{"compound": "tetragonal O8SiSnTiZr", "space_group": "I-4m2, tetragonal", "method": "DFT-PBE", "V/N [Å³ per atom]": 11.8}
{"compound": "trigonal Br2Cd3Cl6Zn", "space_group": "P3m1, trigonal", "method": "PBE+D3(BJ)", "V/N [Å³ per atom]": 25.1}
{"compound": "Mn2IrCoGe2", "space_group": "P-6m2", "method": "SevenNet-l3i5 (machine-learned potential)", "V/N [Å³ per atom]": 13.5}
{"compound": "rhombohedral MgS3SeZn3", "space_group": "R3m, rhombohedral", "method": "DFT-PBE", "V/N [Å³ per atom]": 21.7}
{"compound": "tetragonal Nb2O12PbSr4Ti", "space_group": "P4/mmm, tetragonal", "method": "DFT-PBEsol", "V/N [Å³ per atom]": 13.8}
{"compound": "brookite titanium(IV) oxide", "method": "MACE-MPA-0 (machine-learned potential)", "V/N [Å³ per atom]": 11.1, "observed": "volume = 10.72 Å³/atom (diffraction)"}
{"compound": "triclinic TaW6", "space_group": "P-1, triclinic", "method": "DFT-r2SCAN", "V/N [Å³ per atom]": 16.1}
{"compound": "trigonal ReSSe", "space_group": "P-3m1, trigonal", "method": "PBE+D3(BJ)", "V/N [Å³ per atom]": 17.8}